Simulation summary

Crystal; Symmetry; System; Functional; Remark; Result; measured
C1 Si1 Sn2; P3m1; -; DFT-r2SCAN; -; near-Fermi-level density of states (DOS, window half-width ≈ 0.2 eV) 0.129 states/eV per atom; -
SnGe2N4; R3m; +2.4% biaxial strain in the (0001) plane; PET-MAD-S 1.6 (machine-learned potential); -; "E_strain 18.47 meV atom⁻¹; half-trace of the in-plane stress tensor (compression negative) 10.73 GPa"; -
scandium oxysulfide; P6_3/mmc; -; DFT-PBEsol; without LO-TO splitting; ω_max(Γ) 605 1/cm; -
ordered Hf0.75Zr0.25S1.5Se0.5; Pm; -; PET-MAD-S 1.6+D3(BJ) (machine-learned potential); -; incompressibility 35 GPa; -
YP; Fm-3m; -; AM05; -; volume 22.0 Å3/atom; volume 22.69 Å³/atom (diffraction)
brownmillerite (tetracalcium aluminoferrite); -; -; PBE+U; -; "lattice parameter a 14.47 Å; cell length b 5.668 Å; lattice parameter c 5.408 Å"; a = 5.58 Å (brownmillerite, on the paper's own axes)
antiperovskite Na3OCl; -; ε_biax = -2% in the (111) plane; DFT-PBEsol; -; conduction-band effective mass 0.35 m_e; -
Co5 Fe1 Mn1 Pt1; Pmmm; -; MACE-MPA-0 (machine-learned potential); without LO-TO splitting; ω_max(Γ) 252 1/cm; -
Al1 Mo6 Pt1; Pm-3; +0.75% [111] uniaxial strain; MACE-MPA-0 (machine-learned potential); -; "E_strain 0.520 meV atom⁻¹; longitudinal stress in uniaxial tension (+) or compression (−) 1.397 GPa"; -
Ni2OS; R-3m; -; DFT-PBE; -; E_f -0.36 eV atom⁻¹; -
Nb2 Pd1 Si4 Zr1; Pm; -; MS2; -; calculated energy gap 0.00 eV; -
Co1 Ge1 Pt3 Si3; Pm; +1.5% [100] uniaxial strain; DFT (LDA); -; calculated energy gap 0.00 eV; -
ordered W0.5Mo0.5N; P3m1; -; SevenNet-0 (machine-learned potential); -; c44 4.37 GPa; -
half-Heusler ScNiBi; F-43m; -; SevenNet-l3i5 (machine-learned potential); without LO-TO splitting; ω_max(Γ) 196 1/cm; -
spinel ZnSc2O4; -; ε_biax = +1% in the (001) plane; PET-OMAD-S (machine-learned potential); -; "E_strain 1.650 meV atom⁻¹; half-trace of the in-plane stress tensor (compression negative) 2.228 GPa"; -
Mo1 Se6 Sn3 Te2; Pm; -; DFT-r2SCAN; doubtful: it includes the strain energy of another functional's geometry; E_f -0.25 eV atom⁻¹; -
rock-salt lithium bromide; Fm-3m; sheared by +3.6% between the [001] and [110] axes; DFT-PBEsol; -; "E_strain 1.585 meV atom⁻¹; tangential stress 0.710 GPa"; -
orthorhombic magnesium germanium nitride; Pna2_1; -; r2SCAN+rVV10; -; conduction-band effective mass 0.26 m_e; -
Br2 H2 Ti1; Cmmm; -; DFT-r2SCAN; -; calculated Eg^dir 1.075 eV; -
CsCl-type cobalt aluminide; -; in the unit cell of CoFe; PET-OMat-S (machine-learned potential); without LO-TO splitting; ω_max(Γ) 332 1/cm; -
C2 Mo1 Si1; P3m1; ε_biax = +2% in the (10-10) plane; PET-MAD-S 1.6 (machine-learned potential); -; "E_strain 11.56 meV atom⁻¹; half-trace of the in-plane stress tensor (compression negative) 8.029 GPa"; -
MoTe2; -; sheet, +1% biaxial strain in its plane; DFT-r2SCAN; -; lowest zone-center optical phonon frequency (negative if imaginary) 116.6 1/cm; -
ordered Hf0.5Zr0.5TeSe; -; sheet; WC; doubtful; work function Φ 4.97 eV; -
wurtzite InAs; P63mc; +3% biaxial strain in the (0001) plane, other dimensions held; PET-OMAD-S (machine-learned potential); -; "E_strain 18.68 meV atom⁻¹; half-trace of the in-plane stress tensor (compression negative) 3.344 GPa"; -
NaCl-type sodium bromide; -; at a pressure of 1.5 GPa; DFT-r2SCAN; -; "lattice parameter a 5.817 Å; density ρ 3.472 g/cc; avg. NN distance rNN 2.909 Å; distance from sodium to the closest atom in its first coordination shell 2.909 Å; longest center-to-vertex distance in the Na coordination polyhedron 2.909 Å; volumetric strain -5.700 %"; "NaBr (Fm-3m) at ambient pressure: density 3.21 g/cm³ (298 K); NaBr (cubic, Fm-3m) at ambient pressure: a = 5.96 Å (single crystal)"
Au1 Th1; Cmcm; ε_biax = +1.5% in the (001) plane; DFT-r2SCAN; -; "lattice parameter a 3.909 Å; cell length b 11.99 Å; lattice parameter c 4.503 Å; density ρ 13.50 g/cc; avg. NN distance rNN 3.007 Å; distance from gold to the closest atom in its first coordination shell 2.910 Å"; -
CdI2-type hafnium disulfide; -; -; GW (G0W0@PBE); -; calculated Eg^dir 2.670 eV; -
B1 magnesium selenide; -; -; HSEsol; -; calculated energy gap 2.64 eV; MgSe (zinc blende, F-43m): band gap 4.05 eV (300 K)
Mo1 Si4 Ti2 V1; Pmmm; -; DFT (LDA); doubtful: it includes the strain energy of another functional's geometry; E_f -0.44 eV atom⁻¹; -
Al3 N1 P1 Sb1; P3m1; -; DFT-PBE; -; volume 19.4 Å3/atom; -
ordered Hf0.5Zr0.5O2; I4_1/a; -; DFT-PBEsol; -; static dielectric constant ε0 55.3; Hf0.5Zr0.5O2 (alloy, mixed orthorhombic/tetragonal): static permittivity 61 (298 K, 10 nm ALD film, oxygen-deficient (0.1 s ozone dose), 1 kHz, zero bias, small-signal capacitance)
Cl6 Mo1 V1; P-31m; -; RPBE; -; "near-Fermi-level density of states (DOS, window half-width ≈ 0.2 eV) 0.588 states/eV per atom; near-EF spin polarization 76.62 %; maximum site-projected spin moment 1.672 μ_B"; -